Computed values

With r2SCAN, we obtain for Sr2Mn2CuAs2O2 [I-4m2, #119] a largest atomic moment of 3.90 μB, a magnetisation of 0.01 T, a size of the spin polarisation at Fermi level of 44 % and a lead of parallel spins over the best other order of -68 meV per magnetic atom. In the lab, Sr2Mn2CuAs2O2 (alloy, I4/mmm) shows an ordered moment of 3.89 μB (for Mn, 4 K, neutron powder diffraction).

Calculations on Hf2N2Se [P-3m1, #164] with r2SCAN yield a net magnetic moment of 0.00 μB/atom.

Calculations on FeRuAl2 [I4/mmm, #139] with r2SCAN yield a largest atomic moment of 2.42 μB, a magnetisation of 0.00 T, a size of the spin polarisation at Fermi level of 0.0 % and a lead of parallel spins over the best other order of -44 meV per magnetic atom.

With PBE, we obtain for ZrGa [I41/amd, #141] a bulk modulus of 115 GPa.

Calculations on Be2Al2O5 [C2221, #20] with HSE06 yield a calculated band gap of 8.01 eV.

With PBE, we obtain for CsKPt [Pnma, #62] a volume of 37.6 Å³/atom.

With r2SCAN, we obtain for LiEuOTe [P4/nmm, #129] a density of 6.02 g/cm³, an energy above competing phases of 38 meV/atom, a cohesive energy of 4.31 eV/atom and a states at Fermi level of 0.89 per eV per atom.

With r2SCAN, we obtain for ordered W1.5Mo0.5B [Cmmm, #65] (no spin) a density of 15.13 g/cm³, a cohesive energy of 7.27 eV/atom and a states at Fermi level of 0.57 per eV per atom.

With r²SCAN+rVV10, we obtain for BaSrTcO4 [P4/nmm, #129] a formation energy of -2.66 eV/atom.

With r2SCAN, we obtain for ScPt2Ga [Cmcm, #63] a density of 12.66 g/cm³, an energy above competing phases of 13 meV/atom, a cohesive energy of 5.66 eV/atom and a states at Fermi level of 0.47 per eV per atom.

With r2SCAN, we obtain for LuCo2InO6 [Pmc21, #26] a calculated band gap of 1.09 eV.

With HSE06, we obtain for Be2HCl3 [Cmcm, #63] a calculated least direct gap of 7.19 eV.

Calculations on half-Heusler NiZnSb with PBE yield a volume of 17.6 Å³/atom.

With r2SCAN, we obtain for Ti6Bi2N [P-3m1, #164] (remark: the magnetic order is undecided) a net magnetic moment of 0.00 μB/atom.

Calculations on CsMnFe2Se4 [P2, #3] with HSE06 yield a calculated least direct gap of 2.54 eV.

With r²SCAN+rVV10, we obtain for PbO·2H2O [Cmc21] a net magnetic moment of 0.00 μB/atom.

Calculations on LaMg2Ni9 [R-3m, #166] with r2SCAN yield a density of 7.39 g/cm³, an energy above competing phases of 8 meV/atom, a cohesive energy of 4.30 eV/atom and a states at Fermi level of 0.67 per eV per atom. In the lab, it shows a density of 7.11 g/cm³.

With r²SCAN+U, we obtain for NaVO3 [I41] a volume of 12.7 Å³/atom. Experimentally, NaVO3 (Cc) has a volume of 13.74 Å³/atom (diffraction).

With r²SCAN+rVV10, we obtain for LaBiV2O8 [I-4m2, #119] a net magnetic moment of 0.00 μB/atom.

With PBE, we obtain for RbYbI3 [Pnma, #62] a formation energy of -1.52 eV/atom.

Calculations on W4B2P3 [Pmm2] with PBE yield a volume of 12.7 Å³/atom.

With r2SCAN, we obtain for L10 NiCu a largest atomic moment of 0.37 μB, a magnetisation of 0.19 T, a size of the spin polarisation at Fermi level of 57 % and a lead of parallel spins over the best other order of 7 meV per magnetic atom.

Calculations on SrLa3InAl7 [R3m, #160] with r2SCAN yield a formation energy of -0.48 eV/atom.

With PBE, we obtain for MnRhP [P-62m, #189] a density of 7.89 g/cm³, an energy above competing phases of 54 meV/atom, a cohesive energy of 4.96 eV/atom and a states at Fermi level of 0.39 per eV per atom.

With HSE06, we obtain for Cs2RbTaS4 [Pnma] a net magnetic moment of 0.00 μB/atom.

Calculations on Ir2ZrAl [P63/mmc, #194] with PBE yield a density of 12.31 g/cm³, an energy above competing phases of 66 meV/atom, a cohesive energy of 6.91 eV/atom and a states at Fermi level of 0.47 per eV per atom.

Calculations on C3H2N2Cl4 [Cm, #8] with r²SCAN+D4 yield a net magnetic moment of 0.00 μB/atom.

With r²SCAN+rVV10, we obtain for MgCO3 [P63/mmc] a shear modulus of 28.5 GPa and a Young's modulus of 79 GPa. Measurements on MgCO3 (magnesite, R-3c) find a shear modulus of 68 GPa (single crystal, 298 K, isotropic average) and a Young's modulus of 169.7 GPa.

Calculations on MnCo4P [P4/nmm] with r2SCAN yield a density of 8.14 g/cm³, an energy above competing phases of 139 meV/atom, a cohesive energy of 4.44 eV/atom and a states at Fermi level of 0.52 per eV per atom.

With r²SCAN+rVV10, we obtain for BaAgO2Br [Fmmm, #69] a bulk modulus of 50 GPa.

With HSE06, we obtain for calcium tellurate (CaTeO4) [Pbcn, #60] a calculated least direct gap of 4.36 eV.

Calculations on AlHAsO4(OH) [Cm, #8] with r²SCAN+rVV10 yield a calculated least direct gap of 3.51 eV.